cadmium cyanamide (space group R-3m, no. 166) by HSEsol -> computed band gap 3.60 eV
titanium nitride bromide (space group Pca2_1, no. 29) by HSE06 -> computed band gap 2.77 eV
K3Cu3As2 (space group R-3m, no. 166) by r²SCAN -> computed band gap 1.45 eV
RbK2Cd3Sb3 (space group P-62m, no. 189) by HSEsol -> computed band gap 0.61 eV
CsLiSiP2 (space group I-4m2, no. 119) by HSE06 -> computed band gap 1.17 eV
Sr3MgPbSn (space group Pmc21) by HSE06 -> computed band gap 0.30 eV
alpha-boron suboxide by HSE06 -> computed band gap 2.80 eV
barium thiosilicate (space group Pnma, no. 62) by DD-RSH-CAM with spin-orbit coupling -> computed band gap 4.99 eV
K2CuAuCl6 (space group P21/c) by HSE06 -> computed band gap 0.67 eV
RbNi3Pt2Al4 (space group R-3m, no. 166) by r²SCAN -> computed band gap 0.00 eV
LiTl3Br6 (space group P-3m1, no. 164) by r2SCAN+rVV10 -> computed band gap 1.50 eV
potassium hexafluoroaluminate (space group Fm-3m, no. 225) by r2SCAN0 -> computed band gap 10.07 eV
ScCrTe6 (space group R-3, no. 148) by HSE06 -> computed band gap 0.77 eV
manganese phosphorus trisulfide (space group C2/m, no. 12) by HSE06 -> computed band gap 2.94 eV [lab value: optical gap 2.94 eV (with localised transitions between d levels at lower energies, at 5 K)]
caesium hexafluorosilicate (space group Fm-3m, no. 225) by r²SCAN -> computed band gap 8.08 eV
Li3AlP2 (space group Ibam, no. 72) by HSE06 -> computed band gap 2.41 eV [lab value: Li3AlP2 (orthorhombic, Cmce): band gap 2.75 eV (approximate value)]
YCl3 (space group R-3) by r2SCAN+D4 -> computed band gap 5.28 eV
C4H2P2OCl4 (space group P-42_1m, no. 113) by r2SCAN+D4 -> computed band gap 3.53 eV
Sr2AuAs (space group Fm-3m, no. 225) by PBE -> computed band gap 0.49 eV
Na2La2Fe2Cl3 (space group P-3m1, no. 164) by r²SCAN -> computed band gap 0.00 eV
Ba3ZnON2 (space group P4/mmm, no. 123) by an optimally tuned hybrid with spin-orbit coupling -> computed band gap 1.29 eV
In2Si2O7 (space group C2/m) by PBE -> computed band gap 2.71 eV
ScHf2TiN5 (space group Cm) by r2SCAN+rVV10 -> computed band gap 1.85 eV
CaThO3 (space group R3c, no. 161) by HSE06 -> computed band gap 5.45 eV
thallous bromide (space group P4_2/nmc, no. 137) by HSE06 -> computed band gap 2.81 eV [lab value: TlBr (CsCl type, Pm-3m): band gap 2.68 eV (indirect)]
KLaSn (space group Pnma, no. 62) by HSE06 -> computed band gap 0.98 eV
LiLu2NbO6 (space group Pmn2_1, no. 31) by HSE06 -> computed band gap 5.21 eV
MgNiO2 (space group C2/m, no. 12) by r²SCAN -> computed band gap 2.59 eV
CaMg5N4 (space group P-3m1, no. 164) by HSE06 -> computed band gap 2.97 eV
Cs2RbBiF6 (space group Fm-3m, no. 225) by HSE06 -> computed band gap 6.10 eV
TaF3 (space group P-62m) by r2SCAN+rVV10 -> computed band gap 0.76 eV
yttrium scandate (space group R-3, no. 148) by PBE -> computed band gap 4.44 eV [lab value: YScO3 (amorphous): band gap 6.0 eV (film)]